When HgLa3O (Imma) is calculated with r2SCAN+rVV10, the average volume per atom is 25 Å³ per atom. We ran PBEsol on InCa2 (Pnma) and found that its average volume per atom is 31 Å³ per atom. When it is measured, the volume is 32.53 Å³/atom (diffraction).